Computed values

According to r²SCAN, Ca2MgPt4Ge3 [P-4m2] (biaxial ε∥ = -3%, (110) plane) has a lattice constant a of 4.286 Å, a lattice constant c of 10.36 Å, a density of 9.666 g/cm³, a mean distance to the nearest neighbour of 2.612 Å, a shortest distance from Ge to its first shell of neighbours of 2.418 Å and a longest distance from Ge to its first shell of neighbours of 2.577 Å.

According to r²SCAN, Nb4Ni3PtSi8 [I-42m] has a lattice constant a of 5.063 Å, a lattice constant c of 17.61 Å, a density of 7.120 g/cm³ and a mean distance to the nearest neighbour of 2.456 Å.

According to r²SCAN, BaMgAu [P-62m] has a lattice constant a of 8.311 Å, a lattice constant c of 4.437 Å, a density of 6.731 g/cm³, a mean distance to the nearest neighbour of 3.128 Å, a shortest distance from Mg to its first shell of neighbours of 2.869 Å and a longest distance from Mg to its first shell of neighbours of 3.349 Å.

At the r²SCAN level, Ge2HgS2Te [P-3m1] (at 4.5 GPa) shows a lattice constant a of 3.931 Å, a lattice constant c of 9.415 Å, a density of 7.085 g/cm³, a mean distance to the nearest neighbour of 2.707 Å, a shortest distance from S to its first shell of neighbours of 2.651 Å and a longest distance from S to its first shell of neighbours of 2.758 Å.

When La3Rh4Ge4 (Immm) is measured, a = 4.175, b = 4.241, c = 25.234 Å (X-ray diffraction, on the paper's own axes). When unstrained La3Rh4Ge4 (U3Ni4Si4 type, Immm) is measured, the density is 8.32 g/cm³. At the r²SCAN level, La3Rh4Ge4 [Immm] (biaxial ε∥ = +1.5%, (001) plane) shows a lattice constant a of 4.255 Å, a lattice constant b of 4.309 Å, a lattice constant c of 24.99 Å, a density of 8.110 g/cm³, a mean distance to the nearest neighbour of 2.678 Å and a shortest distance from Ge to its first shell of neighbours of 2.469 Å.

At the r²SCAN level, Sn3InN2 [P63/mmc] (at 16 GPa) shows a lattice constant a of 3.157 Å, a lattice constant c of 22.01 Å, a density of 8.723 g/cm³, a mean distance to the nearest neighbour of 2.456 Å and a mean distance from the Sn site to its first shell of neighbours of 2.353 Å.

At the GGA-PBEsol level, Fe3Pt2Ni [C2/m] (at 9 GPa) shows a lattice constant a of 12.73 Å, a lattice constant b of 2.609 Å, a lattice constant c of 4.448 Å, a density of 13.93 g/cm³, a mean distance to the nearest neighbour of 2.512 Å and a shortest distance from Ni to its first shell of neighbours of 2.517 Å.

When K0.5Bi0.5TiO3 (alloy, tetragonal, P4mm) is measured, the density is 5.77 g/cm³ (ceramic, 298 K, X-ray density, powder XRD Rietveld). At the HSE level, KBiTi2O6 [R3] shows a lattice constant a of 5.538 Å, a lattice constant c of 13.92 Å, a density of 5.927 g/cm³ and a mean distance to the nearest neighbour of 1.978 Å.

According to r²SCAN+D3(BJ), TiMo3Se5Te3 [Cm] has a lattice constant a of 27.75 Å, a lattice constant b of 3.335 Å, a lattice constant c of 5.999 Å, a density of 6.802 g/cm³, a mean distance to the nearest neighbour of 2.579 Å and a β of the conventional cell of 101.8 °.

Experimentally, unstrained Nb2O5 (phase not stated) has a density of 4.47 g/cm³ (given as specific gravity). At the HSE level, N-niobium(V) oxide [C2/m] (biaxial ε∥ = -1.5%, (100) plane) shows a lattice constant a of 28.73 Å, a lattice constant b of 3.728 Å, a lattice constant c of 17.40 Å, a density of 4.575 g/cm³, a mean distance to the nearest neighbour of 1.841 Å and a shortest distance from Nb to its first shell of neighbours of 1.735 Å.

At the PBE+U level, Eu2Co3Ge5 [Ibam] shows a lattice constant a of 9.851 Å, a lattice constant b of 12.19 Å and a lattice constant c of 5.799 Å.

When C7H5NO5 (P-1) is measured, a = 5.125, b = 8.776, c = 9.267 Å (single crystal, 120 K, single-crystal diffraction, on the paper's own axes). At the r²SCAN+D3(BJ) level, C7H5NO5 [P-1] shows a lattice constant a of 5.024 Å, a lattice constant b of 8.687 Å, a lattice constant c of 9.233 Å, a density of 1.763 g/cm³ and a mean distance to the nearest neighbour of 1.152 Å.

According to r²SCAN, Pt8Cu3AgGa4 [Immm] (at 2.5 GPa) has a lattice constant a of 5.675 Å, a lattice constant b of 7.019 Å, a lattice constant c of 11.36 Å, a density of 15.70 g/cm³, a mean distance to the nearest neighbour of 2.632 Å and a shortest distance from Cu to its first shell of neighbours of 2.606 Å.

According to rVV10, C6F8O4 [P-1] (at 6 GPa) has a lattice constant a of 4.168 Å, a lattice constant b of 4.734 Å, a lattice constant c of 8.992 Å, a density of 2.769 g/cm³, a mean distance to the nearest neighbour of 1.315 Å and a shortest distance from C to its first shell of neighbours of 1.201 Å.

When SiO2 (P6322) is measured, a = 5.01 Å (β-tridymite (intermediate)). When SiO2 (amorphous, fused quartz glass) is measured, the density is 2.2 g/cm³ (293 K). At the HSE level, SiO2 (silica) [P6322] shows a lattice constant a of 5.093 Å, a lattice constant c of 8.552 Å, a density of 2.077 g/cm³, a mean distance to the nearest neighbour of 1.604 Å, a shortest distance from O to its first shell of neighbours of 1.601 Å and a longest distance from O to its first shell of neighbours of 1.608 Å.

At the r²SCAN level, WTa2Al8 [C2/m] (uniaxial [001] strain of -2%) shows a lattice constant a of 9.303 Å, a lattice constant b of 3.817 Å, a lattice constant c of 9.729 Å, a density of 7.480 g/cm³, a mean distance to the nearest neighbour of 2.672 Å and a shortest distance from Al to its first shell of neighbours of 2.657 Å.

At the r²SCAN level, Hf3GeN [Cmcm] (+1.6% biaxial strain in the (100) plane) shows a lattice constant a of 3.368 Å, a lattice constant b of 11.21 Å, a lattice constant c of 8.626 Å, a density of 12.69 g/cm³, a mean distance to the nearest neighbour of 2.351 Å and a shortest distance from N to its first shell of neighbours of 2.239 Å.

At the HSE06+D3 level, C2MgN2Se2 [P21/c] (at 4.5 GPa) shows a lattice constant a of 5.324 Å, a lattice constant b of 3.609 Å, a lattice constant c of 11.93 Å, a density of 3.396 g/cm³, a mean distance to the nearest neighbour of 1.468 Å and a shortest distance from C to its first shell of neighbours of 1.162 Å.

According to r²SCAN, Co3Al3Si [R-3m] has a lattice constant a of 7.823 Å, a lattice constant c of 4.913 Å, a density of 5.468 g/cm³ and a mean distance to the nearest neighbour of 2.402 Å.

According to HSE, CsKCu2C4 [P4/mmm] has a lattice constant a of 4.633 Å, a lattice constant c of 19.82 Å, a density of 2.710 g/cm³, a mean distance to the nearest neighbour of 1.918 Å, a shortest distance from Cs to its first shell of neighbours of 3.334 Å and a longest distance from Cs to its first shell of neighbours of 3.335 Å.

At the HSE level, CsRbK2Pt2Te4 [C2] (biaxial ε∥ = +0.5%, (010) plane) shows a lattice constant a of 9.169 Å, a lattice constant b of 10.73 Å, a lattice constant c of 8.073 Å, a density of 5.580 g/cm³, a mean distance to the nearest neighbour of 3.042 Å and a shortest distance from Pt to its first shell of neighbours of 2.649 Å.

At the HSE level, Cu4Zn2SiGeSe6Te2 [Pm] shows a lattice constant a of 6.970 Å, a lattice constant b of 7.988 Å, a lattice constant c of 7.036 Å, a density of 5.463 g/cm³, a mean distance to the nearest neighbour of 2.411 Å and a β of the conventional cell of 109.5 °.

At the r²SCAN level, Ba2GeTe4 [P21/m] shows a lattice constant a of 7.750 Å, a lattice constant b of 7.705 Å, a lattice constant c of 9.599 Å, a density of 5.233 g/cm³, a mean distance to the nearest neighbour of 2.850 Å and a β of the conventional cell of 108.3 °.

At the HSE level, InGeP [P3m1] (biaxial ε∥ = -1.5%, (0001) plane) shows a lattice constant a of 4.050 Å, a lattice constant c of 10.23 Å, a density of 4.994 g/cm³, a mean distance to the nearest neighbour of 2.456 Å, a shortest distance from In to its first shell of neighbours of 2.519 Å and a longest distance from In to its first shell of neighbours of 2.653 Å.

According to r²SCAN, Cd5S2SeTe2 [I4mm] (at 2 GPa) has a lattice constant a of 4.045 Å, a lattice constant c of 28.81 Å, a density of 6.768 g/cm³, a mean distance to the nearest neighbour of 2.727 Å and a mean distance from the Cd site to its 6 nearest neighbours of 2.872 Å.

At the PBE+U level, CoSb2MnO6 [C2/c] shows a lattice constant a of 9.554 Å, a lattice constant b of 6.270 Å, a lattice constant c of 9.266 Å and a β of the conventional cell of 102.0 °.

At the r²SCAN level, Ba2CdN2 [I4/mmm] (-0.5% uniaxial strain along [110]) shows a lattice constant a of 4.172 Å, a lattice constant c of 13.81 Å, a density of 5.735 g/cm³, a mean distance to the nearest neighbour of 2.281 Å, a shortest distance from Ba to its first shell of neighbours of 2.616 Å and a longest distance from Ba to its first shell of neighbours of 2.616 Å.

At the r²SCAN level, AgZnBi [C2/m] (-1.2% biaxial strain in the (010) plane) shows a lattice constant a of 8.015 Å, a lattice constant b of 4.637 Å, a lattice constant c of 8.041 Å, a density of 9.433 g/cm³, a mean distance to the nearest neighbour of 2.756 Å and a shortest distance from Bi to its first shell of neighbours of 2.890 Å.

At the r²SCAN+D3(BJ) level, ZrTeS2 [Pm] shows a lattice constant a of 5.482 Å, a lattice constant b of 3.758 Å, a lattice constant c of 9.408 Å, a density of 4.888 g/cm³, a mean distance to the nearest neighbour of 2.478 Å and a β of the conventional cell of 97.33 °.

In the lab, Ca2Nb2O7 (P21) shows a = 13.36, b = 5.5, c = 7.7 Å (single crystal, single-crystal X-ray photographs, on the paper's own axes) and a density of 4.39 g/cm³. According to r²SCAN, layered perovskite calcium pyroniobate [P21] has a lattice constant a of 7.677 Å, a lattice constant b of 5.484 Å, a lattice constant c of 13.43 Å, a density of 4.486 g/cm³, a mean distance to the nearest neighbour of 1.980 Å and a β of the conventional cell of 98.31 °.

According to r²SCAN, Mg3GaSn4 [Pmmm] (biaxial ε∥ = -0.5%, (001) plane) has a lattice constant a of 4.289 Å, a lattice constant b of 4.480 Å, a lattice constant c of 9.618 Å, a density of 5.548 g/cm³, a mean distance to the nearest neighbour of 3.102 Å and a shortest distance from Ga to its first shell of neighbours of 3.101 Å.

At the r²SCAN level, SrGa2P2 [P63/mmc] shows a lattice constant a of 3.908 Å, a lattice constant c of 16.91 Å, a density of 4.293 g/cm³ and a mean distance to the nearest neighbour of 2.568 Å.